DFT results

[HSE03] BiAsTe2S in P2/m: calculated E_gap = 0.56 eV
[r2SCAN+rVV10] InAuNiSn in P3m1: calculated E_gap = 0.00 eV
[DFT (PBEsol)] TiTaO4 in I41md: calculated E_gap = 0.00 eV
[DFT (LDA)] GeHf3O8 in P2/m: calculated E_gap = 2.51 eV
[DD-r2SCANH] ordered PbSe0.5S0.5 in P4mm: calculated E_gap = 0.73 eV [experiment: PbSe0.5S0.5 (alloy, Fm-3m): band gap = 0.33 eV (300 K)]
[hybrid DFT (HSE06)] AgNi2AlO4 in I-42m, +2.4% biaxial strain in the (110) plane, other dimensions held: calculated E_gap = 2.05 eV
[DFT (r2SCAN)] CrAl2Ga2 in Fmmm: calculated E_gap = 0.00 eV
[HSE06+D3(BJ)] GaSe (gallium(II) selenide) in C2/m: calculated E_gap = 2.11 eV [experiment: GaSe (P-6m2): band gap = 1.91 eV (spectroscopic ellipsometry)]
[hybrid DFT (HSE06)] alpha-cristobalite silicon dioxide: calculated E_gap = 7.42 eV [experiment: SiO2 (phase not stated): band gap = 9.0 eV (300 K)]
[hybrid DFT (HSE06)] RbNa2Sc3Te6 in Cm: calculated E_gap = 1.56 eV
[r2SCAN0] InBiO4 in P2/c: calculated E_gap = 2.11 eV
[optB88-vdW] D022 VNi3, [100]–[001] shear strain: +3.38%: calculated E_gap = 0.00 eV
[hybrid DFT (HSE06)] TiAgAu in I4mm, lattice parameters set to TiPtAu values: calculated E_gap = 0.00 eV
[r2SCAN-L] Cu3Co in Pmmm: calculated E_gap = 0.00 eV
[B3LYP] GaAl2N2P in Cm, +2.4% biaxial strain parallel to (100): calculated E_gap = 1.92 eV
[rSCAN] MnAl in Pm-3m, +0.8% biaxial strain in the (110) plane: calculated E_gap = 0.00 eV
[HISS+SOC] AuCuSn in Imm2: calculated E_gap = 0.00 eV
[DFT (r2SCAN)] InGaY4N6 in Cm: calculated E_gap = 1.46 eV
[DFT (LDA)] δ-tungsten mononitride, +2% biaxial strain parallel to (10-10): calculated E_gap = 0.00 eV
[hybrid DFT (HSE06)] K3H2F in Immm, at 1.5 GPa: calculated E_gap = 4.99 eV
[BLYP] SrSn2Te3 in P-3m1: calculated E_gap = 0.91 eV
[rVV10] TaVCSe2 in P3m1: calculated E_gap = 0.00 eV
[optB88-vdW] Co3NiSi8 in Pm-3m, +1.5% biaxial strain in the (110) plane: calculated E_gap = 0.00 eV
[SCAN+rVV10] CuNiAuIn2 in Cm: calculated E_gap = 0.00 eV
[DD-r2SCANH] Sn2HfSiO6 in R3: calculated E_gap = 3.57 eV
[DFT (PBEsol)] MgCdInBi in Pmmm, under uniaxial strain of -2.4% in the [001] direction, other dimensions fixed: calculated E_gap = 0.00 eV
[HISS+SOC] ordered InTe0.5Se0.5 in Cm: calculated E_gap = 1.34 eV
[hybrid DFT (HSE06)] M'-type yttrium orthotantalate: calculated E_gap = 5.70 eV [experiment: optical gap = 5.1 eV (at an unstated temperature, from absorption and luminescence, on a powder)]
[hybrid DFT (HSE06)] Sn3SeTe2 in Immm, lattice parameters set to Pb3SeTe2 values: calculated E_gap = 0.26 eV
[hybrid DFT (HSE06)] K2MnCl4Br2 in I4/mmm, +1.2% biaxial strain parallel to (001): calculated E_gap = 1.33 eV
[hybrid DFT (HSE06)] SrCuAgSiSSe3 in P1: calculated E_gap = 1.67 eV
[TASK] Mg2CdZn2S5 in I-4m2, +1.5% biaxial strain parallel to (001): calculated E_gap = 3.93 eV